Zr4Si2CN in P-3m1 / MACE-MPA-0 (machine-learned potential) / cell volume per atom: 16 Å³ per atom
Si2GeSn in R3m / r2SCAN / cell volume per atom: 24 Å³ per atom
SrPdZn4 in F-43m / MS0 / cell volume per atom: 17 Å³ per atom
SrAg2S2 in I41/amd / PET-OMat-S (machine-learned potential) / cell volume per atom: 24 Å³ per atom
SnGe9 in Cm / r2SCAN+rVV10 / cell volume per atom: 24 Å³ per atom
Ti3Cu4Ga2 in P-62m / vdW-DF3-opt1 / cell volume per atom: 14 Å³ per atom
Al5P4As in I-4m2, at 3 GPa / PET-OMat-S (machine-learned potential) / cell volume per atom: 21 Å³ per atom
ZrSn2C3 in Imm2 / LDA / cell volume per atom: 16 Å³ per atom
SrBeSbH in P3m1, +3% uniaxial strain along [0001] / PET-MAD-S 1.6 (machine-learned potential) / cell volume per atom: 20 Å³ per atom
Pb2MgSSe2 in Imm2 / HSEsol+SOC / cell volume per atom: 25 Å³ per atom
CaSnF6 in Fm-3m / PET-MAD-S 1.6 (machine-learned potential) / cell volume per atom: 19 Å³ per atom
TiP2O6F2 in P-3m1, +1.5% biaxial strain in the (0001) plane / SevenNet-l3i5+D3(BJ) (machine-learned potential) / cell volume per atom: 13 Å³ per atom
Na2HgGeSe4 in I-42m / r2SCAN / cell volume per atom: 25 Å³ per atom
MoIr in P-6m2 / PET-MAD-S 1.6 (machine-learned potential) / cell volume per atom: 15 Å³ per atom [experiment: MoIr (Pmma): volume = 14.64 Å³/atom (diffraction)]
Sc2ZnSnO6 in R3 / MACE-MPA-0 (machine-learned potential) / cell volume per atom: 12 Å³ per atom
Rb2NaInF6 in I4/m / PET-MAD-S 1.6 (machine-learned potential) (remark: doubtful) / cell volume per atom: 16 Å³ per atom
MgCd3Se2Te2 in Amm2 / LDA / cell volume per atom: 29 Å³ per atom
HfZn in P4/mmm / optB88-vdW / cell volume per atom: 18 Å³ per atom
Mg3ZnO4 in P-6m2 / BEEF-vdW / cell volume per atom: 12 Å³ per atom
Sc2InGaO6 in P-3m1 / PBEsol / cell volume per atom: 12 Å³ per atom
La4O in Pm-3m / OFR2 / cell volume per atom: 27 Å³ per atom
Rh2ZnIn in P4/mmm / HSE12s / cell volume per atom: 15 Å³ per atom
BaCdH2O2At2 in Cm / r2SCAN / cell volume per atom: 26 Å³ per atom
Pb2S3 in R-3m / SCAN+rVV10 / cell volume per atom: 24 Å³ per atom
K2SeI4 in I4/mmm / r2SCAN / cell volume per atom: 44 Å³ per atom
Ta2Ni2Ga in Cmmm / r2SCAN / cell volume per atom: 14 Å³ per atom
CoAg3C6N6 in P-31m / r2SCAN / cell volume per atom: 18 Å³ per atom
Sr2SnGaSi in Pm / r2SCAN / cell volume per atom: 28 Å³ per atom
Ge2Sn3S4Se6 in P3m1 / rev-vdW-DF2 (remark: doubtful: it relaxed to a cell whose proportions differ from the given one's by over 8%) / cell volume per atom: 24 Å³ per atom
AlB2-type CaSi2 in P6/mmm / HSE06 / cell volume per atom: 20 Å³ per atom [experiment: CaSi2 (P-3m1): volume = 22.25 Å³/atom (diffraction)]
BaSr3Ca4Sn4 in Pm / HSE06 / cell volume per atom: 36 Å³ per atom
Au3AlRh2S6 in C2/m / PBEsol / cell volume per atom: 19 Å³ per atom